Calculated properties

According to r²SCAN+rVV10, Cs3SmSb2 (Ibam) (remark: 4f moments left out) has a net magnetic moment μ of 0.00 μB/atom.
According to an optimally tuned hybrid (PBE-based), orthorhombic LiSc2TaO6 (Pmn2_1, No. 31) has an optimally tuned αSR of 26.5 % and a spread Ω of the Wannier function used in the optimal tuning of 1.10 Å².
According to r²SCAN, rhombohedral MgGaCl3 (R-3c, No. 167) has a density of 2.83 g cm⁻³, an energy relative to the most stable decomposition products of 112 meV per atom and a cohesive energy Ec of 3.24 eV per atom.
According to r²SCAN+U, monoclinic Mn3FeV2F12 (P2, No. 3) has a volume of 12.4 A^3/atom.
According to PBEsol with the coupling to phonons, cubic YZrCo4 (F-43m, No. 216) has a Sommerfeld coefficient of 19.16 mJ/(mol K²).
According to r²SCAN+rVV10, rhombohedral Ag2AlIO6 (R3, No. 146) has a volume of 12.4 A^3/atom.
According to r²SCAN, orthorhombic TiIn2Ge (Pmmn, No. 59) has a net magnetic moment μ of 0.00 μB/atom.
At the r²SCAN level, tetragonal ScV2Ge (P4mm, No. 99) shows an E_form of -0.26 eV per atom.
According to r²SCAN+U, ZnMn4O5 (I4/m) has an incompressibility of 166 GPa.
According to r²SCAN, the (10-10) surface of KFeO2 (P31c) has a surface energy σ of 0.48 J/m².
At the DFT-LDA level, hexagonal Pd3Tl (P6_3/mmc, No. 194) shows a net magnetic moment μ of 0.00 μB/atom.
According to r²SCAN, the (22-3) surface of La2MgGeO6 (Cc) has a surface energy σ of 1.27 J/m².
At the Slack's formula on r²SCAN's elastic constants level, NaTcO(AsO4) (C2/c) shows a lattice thermal conductivity estimated with the Slack equation at 300 K of 4.7 W/mK.
At the r²SCAN level, monoclinic YInW2N6 (C2, No. 5) (spin-paired calculation) shows an E_form of -0.66 eV per atom.
According to r²SCAN+U, triclinic copper(II) arsenate (P-1, No. 2) has a volume of 11.8 A^3/atom. Experimentally, Cu3(AsO4)2 (P21/c) has a volume of 11.89 Å³/atom (diffraction).
At the GGA-PBEsol level, monoclinic Mn3Ti8N12 (C2/m, No. 12) shows a largest atomic magnetic moment of 2.61 μB, a saturation magnetisation μ_0M_s of 0.48 T, an abs((N_↑ − N_↓)/(N_↑ + N_↓)) at EF of 17 % and an energy advantage of parallel spin alignment over the best alternative arrangement of 118 meV per magnetic atom.